Calculated properties

r²SCAN gives MgAgAs-type PtTiGe a magnetic moment per atom of 0.00 Bohr magnetons per atom.
r²SCAN predicts that HfZr2Sn4Sb2 [C2] has a magnetic moment per atom of 0.00 Bohr magnetons per atom.
r²SCAN gives NaIO₃ [Pnma, No. 62] a magnetic moment per atom of 0.00 Bohr magnetons per atom.
r²SCAN predicts that PbLi₂F₆ [P3̄1m, No. 162] has a magnetic moment per atom of 0.00 Bohr magnetons per atom.
r2SCAN+rVV10 gives Ho2PdO4 [Cmce] (remark: 4f moments left out) a magnetic moment per atom of 0.00 Bohr magnetons per atom.
r²SCAN predicts that L21 GaTiFe₂ has a magnetic moment per atom of 0.92 Bohr magnetons per atom.
r²SCAN gives Pt₂Ta [Cmcm, No. 63] a magnetic moment per atom of 0.00 Bohr magnetons per atom.
r²SCAN gives ThNi2 [Cmmm] a magnetic moment per atom of 0.00 Bohr magnetons per atom.
r²SCAN predicts that Na2La(CO3)(PO4) [P21/m] has a magnetic moment per atom of 0.00 Bohr magnetons per atom.
r²SCAN predicts that Ti₂YN [Cmmm, No. 65] has a magnetic moment per atom of 0.00 Bohr magnetons per atom.
r²SCAN gives In₂Au₂Mg [Pmmn, No. 59] a magnetic moment per atom of 0.00 Bohr magnetons per atom.
r²SCAN predicts that Al₂CaSe₂S₂ [Cccm, No. 66] has a magnetic moment per atom of 0.00 Bohr magnetons per atom.
r²SCAN predicts that W₂Si [I4/mcm, No. 140] has a magnetic moment per atom of 0.00 Bohr magnetons per atom.
r²SCAN predicts that Al₁₆Rh₇Hf₆ [Fm3̄m, No. 225] has a magnetic moment per atom of 0.00 Bohr magnetons per atom.
r2SCAN+rVV10 predicts that Ca₄Sb₂Te [I4̄2d, No. 122] has a magnetic moment per atom of 0.00 Bohr magnetons per atom.
r²SCAN predicts that Ti₃Si [P6₃/mmc, No. 194] has a magnetic moment per atom of 0.00 Bohr magnetons per atom.
r²SCAN gives AlCoSc [Amm2, No. 38] (remark: the magnetic order is undecided) a magnetic moment per atom of 0.00 Bohr magnetons per atom.
r²SCAN gives CuHf₄Si₄ [C2/m, No. 12] a magnetic moment per atom of 0.00 Bohr magnetons per atom.
r²SCAN predicts that Ti₂Ba₃O₆ [I4/mmm, No. 139] has a magnetic moment per atom of 0.00 Bohr magnetons per atom.
r²SCAN gives CaNi2SiP [I4mm] a magnetic moment per atom of 0.00 Bohr magnetons per atom.
r2SCAN+rVV10 gives Ag2HgSnTe2S2 [C2] a magnetic moment per atom of 0.00 Bohr magnetons per atom.
r²SCAN predicts that Nb6Sn5 [Immm] has a magnetic moment per atom of 0.00 Bohr magnetons per atom.
r²SCAN gives CuCoHf₂Ge₂ [Pmc2₁, No. 26] a magnetic moment per atom of 0.00 Bohr magnetons per atom.
r2SCAN+rVV10 gives InSbS₃ [P2₁/m, No. 11] a magnetic moment per atom of 0.00 Bohr magnetons per atom.
r²SCAN gives AlSc₃O₆ [Ia3̄, No. 206] a magnetic moment per atom of 0.00 Bohr magnetons per atom.
r²SCAN predicts that CeLi₂N₂ [P3̄m1, No. 164] has a magnetic moment per atom of 0.00 Bohr magnetons per atom.
r2SCAN+rVV10 gives P3N3Br3F3 [Cmc21] a magnetic moment per atom of 0.00 Bohr magnetons per atom.
PBEsol predicts that inverse Heusler Fe2CoSi [F-43m] has a magnetic moment per atom of 1.22 Bohr magnetons per atom. Experiment gives Fe2CoSi (F-43m) a saturation moment per atom of 1.3 μB (polycrystal, 1.8 K, SQUID magnetometry).
r2SCAN+rVV10 predicts that NaRbS [P4/nmm, No. 129] has a magnetic moment per atom of 0.00 Bohr magnetons per atom.
r2SCAN+U predicts that Er₂CuSe₂O₁₄Te₂ [P1̄, No. 2] (remark: 4f moments left out) has a magnetic moment per atom of 0.00 Bohr magnetons per atom.
r²SCAN predicts that Ca₂PF [R3̄m, No. 166] has a magnetic moment per atom of 0.00 Bohr magnetons per atom.
r²SCAN predicts that Al₂YGe₂ [P3̄m1, No. 164] has a magnetic moment per atom of 0.00 Bohr magnetons per atom.